First-principles data

2H-SiC (P63mc) by LDA (remark: without LO-TO splitting) → highest zone-center phonon 851 cm-1 [expt.: SiC (3-layer polytype, F-43m): highest zone-centre phonon = 795 cm⁻¹ (Raman)]
cubic Sr₃NBi (Pm3̄m) by r²SCAN (remark: without LO-TO splitting) → highest zone-center phonon 240 cm-1
hexagonal barium phosphide (Ba₃P) (P6₃/mcm) by LDA (remark: without LO-TO splitting) → highest zone-center phonon 260 cm-1
wurtzite HgTe by GGA-PBE (remark: without LO-TO splitting) → highest zone-center phonon 125 cm-1 [expt.: HgTe (zinc blende, F-43m): highest zone-centre phonon = 116 cm⁻¹ (film, 1.5 K, resonant Raman scattering)]
tetragonal sodium lanthanum hafnium oxide (NaLaHf₂O₆) (P4/mmm) by GGA-PBEsol (remark: without LO-TO splitting) → highest zone-center phonon 798 cm-1
tetragonal thallium gallium telluride (TlGaTe₂) (I4/mcm), -1.5% [001] uniaxial strain by GGA-PBEsol (remark: without LO-TO splitting) → highest zone-center phonon 223 cm-1
tetragonal PbMoO₂S (P4/mmm) by MACE-MPA-0 (machine-learned potential) (remark: without LO-TO splitting) → highest zone-center phonon 367 cm-1
trigonal GaAl₅P₃As₃ (P3m1) by GGA-PBEsol (remark: without LO-TO splitting) → highest zone-center phonon 454 cm-1
cubic sodium aluminum germanide (NaAlGe) (F4̄3m) by GGA-PBEsol (remark: without LO-TO splitting) → highest zone-center phonon 270 cm-1
cubic calcium chloride (CaCl₂) (Fm3̄m) by GGA-PBE (remark: without LO-TO splitting) → highest zone-center phonon 186 cm-1
Ir2Pd (I4/mmm) by PET-MAD-S 1.6 (machine-learned potential) (remark: without LO-TO splitting) → highest zone-center phonon 189 cm-1
cubic perovskite BaSnO₃ by CHGNet 0.3.0 (machine-learned potential) (remark: without LO-TO splitting) → highest zone-center phonon 512 cm-1 [expt.: highest zone-centre phonon = 723 cm⁻¹ (cubic perovskite, single crystal, LO3 mode, flux-grown, far-IR spectroscopy)]
chalcopyrite BeSiN₂ (I4̄2d), -1.6% [001] uniaxial strain by GGA-PBEsol (remark: without LO-TO splitting) → highest zone-center phonon 888 cm-1
CuPt-ordered In₂PAs, -1.5% isotropic strain within the (0001) plane by PW91 (remark: without LO-TO splitting) → highest zone-center phonon 297 cm-1
tetragonal ScPb₂SbO₆ (P4/mmm) by MACE-MPA-0 (machine-learned potential) (remark: without LO-TO splitting) → highest zone-center phonon 735 cm-1
zirconium platinum sulfide (ZrPtS₄), 2D slab by GFN1-xTB (tight binding) (remark: without LO-TO splitting) → highest zone-center phonon 312 cm-1